zinc-blende CdSe [F-43m] | r2SCAN+D4 | average volume per atom: 29 Å³/atom [experiment: CdSe (P63mc): volume 28.05 Å³/atom (diffraction)]
elpasolite Cs2NaLaBr6 [Fm-3m] | DFT (r2SCAN) | clamped-ion dielectric permittivity ε(∞): 2.91
MgZn(SeCN)4 [R3] | DFT (r2SCAN) (remark: without LO-TO splitting) | ω_max(Γ): 2180 1/cm
trigonal Ge2TeI2 [P-3m1] | G0W0 with spin-orbit coupling | calculated band-gap energy: 1.5 eV
rhombohedral sodium lanthanum zinc iodide (NaLa2Zn5I2) [R-3m] | DFT (r2SCAN) | formation energy per atom: -0.8 eV per atom
Bi2HgSnF5 [P-1] | DFT (r2SCAN) | crystal density: 7.48 g/cm³ | signed distance to the hull of all other phases (positive above): 94 meV per atom | atomisation energy per atom: 3.28 eV per atom | DOS(EF): 0.03 per eV per atom
HfAs [Fm-3m] | PBEsol with the coupling to phonons | electronic specific heat coefficient γ: 4.08 mJ/(mol K²)
tetragonal HfRh2Pd intermetallic [P4/mmm] | DFT (PBEsol) | net magnetization: 0.0 μB per atom